First-principles data

At the DFT-PBE level, ZrSn3C4 (P-43m) shows a ΔE_f of 0.6 eV atom⁻¹.
According to optB88-vdW, molybdenum substituting for tantalum (next to 3 C) in Ta4CN (P-3m1, trigonal) (site fraction 1/16) has a density of states within about 0.4 eV of the Fermi energy of 0.376 states/eV per atom.
At the PBE+rVV10L level, a free-standing 2D crystal of SnBiSbTe4 (R3m, rhombohedral) (2 layers thick) (remark: doubtful) shows an electron affinity of 4.3 eV.
At the DFT (LDA) level, aluminum substituting for gallium in chalcopyrite lithium gallium ditelluride (site fraction 1/10) (remark: doubtful: it includes the strain energy of another functional's geometry) shows a substitution energy E_sub of -0.4 eV.
At the MACE-MPA-0 (machine-learned potential) level, the (111) surface plane of copper (Fm-3m, cubic) (12.6 Å thin film) shows a specific surface energy of 1.2 J m⁻². When Cu (Fm-3m) is measured, the mean surface energy is 1.7 J/m² (approximate, solid-vapour).
At the DFT-PBE level, chlorine substituting for oxygen (site 3 of 3) in ditantalum pentoxide (Pmmn, orthorhombic) (10% Cl substitution) (remark: doubtful: the moment doesn't fit the electron count, so bands are partly filled on this k-mesh) shows a net spin magnetisation per cell of 0.598 μ_B and a maximum local spin moment of 0.216 μ_B.
At the DFT-PBEsol level, a slab model of the (110) surface of boron monophosphide (around 10 angstroms thick, outermost phosphorus swapped out for antimony) shows a mean nearest-neighbor separation of 1.957 Å, a distance between the outermost atomic planes of 9.167 Å and a nearest-neighbour separation between a substitutional atom and the host film of 2.173 Å.
At the HSE06@PBE level, the (11-20) surface plane of magnesium metasilicate ilmenite (4.7 Å thin film) shows a calculated direct gap E_g,dir of 5.759 eV. As measured, bulk MgSiO3 (enstatite, Pbca) has a band gap of 8.8 eV (300 K, normal-incidence specular reflectance).
At the HSEsol level, the (101) surface plane of Sc2BiO4Br (P4/mmm, tetragonal) (10.8 Å thin film) shows a calculated direct gap E_g,dir of 3.820 eV.
At the DFT (LDA) level, As substituting for P in zinc-blende GaP (F-43m) (1 in 16) shows a substitution energy E_sub of 0.2 eV.
According to DFT-PBE, thallium substituting for barium in cubic barium metastannate (Pm-3m, cubic) (site fraction 1/8) has a calculated width of the largest electronic gap close to E_F of 0.598 eV and a calculated ε(lowest unoccupied) − ε(highest occupied) of 0.000 eV. Experimentally, undoped BaSnO3 (Pm-3m) has a band gap of 3.0 eV.
According to DFT (LDA), the (110) surface plane of B2 TiRu (Pm-3m, cubic) (6.5 Å thin film) (remark: doubtful: it includes the strain energy of another functional's geometry) has a specific surface energy of 3.0 J m⁻².
At the DFT-PBE level, HfMoZrTi2N5 (Cm, monoclinic) (remark: doubtful: it includes the strain energy of another functional's geometry) shows a mixing enthalpy with respect to C2/m Hf2ZrTi2N5 and C2/m Mo2ZrTi2N5 of -4.940 meV/atom.
According to PET-MAD-S 1.6+D3(BJ) (machine-learned potential), Bi2Sb2Se3TeS2 (Pm, monoclinic) has a ΔE_f of -0.4 eV atom⁻¹.
At the HSE06@PBE level, a free-standing 2D crystal of beta-gallium monoselenide (3 layers thick) shows a calculated band gap of 2.0 eV. As measured, GaSe (P63/mmc) has an optical gap of 3.3 eV (nanostructure, 1 layer, cathodoluminescence).
At the DFT (r2SCAN) level, neutral interstitial oxygen in Hf3P2 (Pnma, orthorhombic) (40-atom supercell, Hf-rich conditions) (remark: doubtful: it includes the strain energy of another functional's geometry) shows a formation energy E_f of -4.3 eV.
At the DFT-PBE level, the (110) surface plane of chalcopyrite AISe (I-42d, tetragonal) (8.8 Å thin film) shows an electron affinity of 4.6 eV.
At the optB88-vdW level, the (110) surface of TiMoN (I41md) (5.9 Å film) shows a work function of 3.8 eV.
At the DFT-PBEsol level, germanium substituting for arsenic (site 2 of 7) in In6Ga2PAs7 (Pm, monoclinic) (site fraction 1/14) shows a calculated ε(lowest unoccupied) − ε(highest occupied) of 0.000 eV.
According to r²SCAN+D3(BJ), vanadium substituting for molybdenum (next to 5 S and 1 Se) in WMo3S5Se3 (Pm, monoclinic) (site fraction 1/6) has a cell parameter a of 5.580 Å, a b-axis lattice constant of 3.225 Å, a c lattice constant of 12.50 Å, a mean dopant-site bond length (CN = 6) of 2.379 Å and a relative change in volume per atom of -0.950 %.
At the DFT-PBEsol level, a sheet of Sn2GeTeSe5 (remark: doubtful) shows a work function of 5.2 eV.
According to DFT-PBE, the (110) surface plane of VNiSi (F-43m, cubic) (7.7 Å thin film) has a net magnetization of 0.0 Bohr magnetons per atom.
According to MACE-MPA-0 (machine-learned potential), YAl3P2N2 (Cm, monoclinic) has a volume per atom of 17 Å³/atom.
At the DFT-PBE level, the (11-20) surface plane of ordered Sc0.5In0.5N (R-3m, rhombohedral) (6.5 Å thin film) (remark: doubtful: the gap is so narrow that the bands may be crossed or inverted) shows a calculated band gap of 0.1 eV.